Simulation summary

When C4H4N8 in P2_1/c, no. 14 is calculated with r²SCAN+rVV10 shifted to the HSE06 gap, the long-wavelength limit of the optical refractive index n∞ is 1.81, the clamped-ion dielectric permittivity ε(∞) is 3.29, the n(589 nm) is 1.87, the optical anisotropy Δn in the long-wavelength limit is 0.364, the optical birefringence at 589 nm is 0.418 and the Vd is 20.
We ran r²SCAN+rVV10 shifted to the HSE06 gap on ZnIn2Se4 in P-42m and found that its long-wavelength limit of the optical refractive index n∞ is 2.60, its clamped-ion dielectric permittivity ε(∞) is 6.78, its n(589 nm) is 2.93, its optical anisotropy Δn in the long-wavelength limit is 0.045, its optical birefringence at 589 nm is 0.134 and its direct-transition absorption onset at α = 1 × 10⁴ cm⁻¹ is 1.90 eV. Measurements on ZnIn2Se4 (I-4) find an electronic permittivity of 6.84 (film, nanostructure, transmittance and reflectance).
When Cd3MnCl8 in R-3m, no. 166 is calculated with r²SCAN+U+rVV10 shifted to the HSE06 gap, the long-wavelength limit of the optical refractive index n∞ is 1.84, the clamped-ion dielectric permittivity ε(∞) is 3.38, the n(589 nm) is 1.87, the optical anisotropy Δn in the long-wavelength limit is 0.044, the optical birefringence at 589 nm is 0.048 and the Vd is 38.
When C6H13N3O9S2 in P-1, no. 2 is calculated with r²SCAN+rVV10 shifted to the HSE06 gap, the long-wavelength limit of the optical refractive index n∞ is 1.63, the clamped-ion dielectric permittivity ε(∞) is 2.64, the n(589 nm) is 1.65, the optical anisotropy Δn in the long-wavelength limit is 0.202, the optical birefringence at 589 nm is 0.221 and the Vd is 40.
When Ag5AlF8 in I-4, no. 82 is calculated with r²SCAN shifted to the HSE06 gap, the long-wavelength limit of the optical refractive index n∞ is 1.66, the clamped-ion dielectric permittivity ε(∞) is 2.74, the n(589 nm) is 1.70, the optical anisotropy Δn in the long-wavelength limit is 0.001, the optical birefringence at 589 nm is 0.010 and the direct-transition absorption onset at α = 1 × 10⁴ cm⁻¹ is 2.85 eV.
We ran r²SCAN+rVV10 shifted to the HSE06 gap on LiIn2PaSe4 in P2/m and found that its long-wavelength limit of the optical refractive index n∞ is 3.05, its clamped-ion dielectric permittivity ε(∞) is 9.30, its n(589 nm) is 3.65, its optical anisotropy Δn in the long-wavelength limit is 0.460, its optical birefringence at 589 nm is 0.594 and its direct-transition absorption onset at α = 1 × 10⁴ cm⁻¹ is 1.71 eV.
We ran r²SCAN+U shifted to the HSE06 gap on Ti2V2O7 in C2/m, no. 12 and found that its long-wavelength limit of the optical refractive index n∞ is 2.11, its clamped-ion dielectric permittivity ε(∞) is 4.43, its n(589 nm) is 2.18, its optical anisotropy Δn in the long-wavelength limit is 0.074, its optical birefringence at 589 nm is 0.095 and its Vd is 17.
We ran r²SCAN+rVV10 shifted to the HSE06 gap on CsScP2Se3S4 in C2, no. 5 and found that its long-wavelength limit of the optical refractive index n∞ is 2.29, its clamped-ion dielectric permittivity ε(∞) is 5.23, its n(589 nm) is 2.43, its optical anisotropy Δn in the long-wavelength limit is 0.146, its optical birefringence at 589 nm is 0.208 and its direct-transition absorption onset at α = 1 × 10⁴ cm⁻¹ is 2.95 eV.
When Cs3PuNb2O8 in P-3m1, no. 164 is calculated with r²SCAN shifted to the HSE06 gap, the long-wavelength limit of the optical refractive index n∞ is 1.78, the clamped-ion dielectric permittivity ε(∞) is 3.17, the n(589 nm) is 1.81, the optical anisotropy Δn in the long-wavelength limit is 0.018, the optical birefringence at 589 nm is 0.017 and the Vd is 39.
When BaTi8O16 in P-1 is calculated with r²SCAN+U shifted to the HSE06 gap, the long-wavelength limit of the optical refractive index n∞ is 2.37, the clamped-ion dielectric permittivity ε(∞) is 5.62, the n(589 nm) is 1.88, the optical anisotropy Δn in the long-wavelength limit is 0.416, the optical birefringence at 589 nm is 0.357 and the direct-transition absorption onset at α = 1 × 10⁴ cm⁻¹ is 1.29 eV.
When Rb3LaAc2S6 in C2/m, no. 12 is calculated with r²SCAN+rVV10 shifted to the HSE06 gap, the long-wavelength limit of the optical refractive index n∞ is 2.08, the clamped-ion dielectric permittivity ε(∞) is 4.32, the n(589 nm) is 2.17, the optical anisotropy Δn in the long-wavelength limit is 0.092, the optical birefringence at 589 nm is 0.113 and the Vd is 17.
We ran r²SCAN shifted to the HSE06 gap on Na4PrPu3S8 in R-3m, no. 166 and found that its long-wavelength limit of the optical refractive index n∞ is 2.27, its clamped-ion dielectric permittivity ε(∞) is 5.14, its n(589 nm) is 2.46, its optical anisotropy Δn in the long-wavelength limit is 0.251, its optical birefringence at 589 nm is 0.396 and its direct-transition absorption onset at α = 1 × 10⁴ cm⁻¹ is 2.33 eV.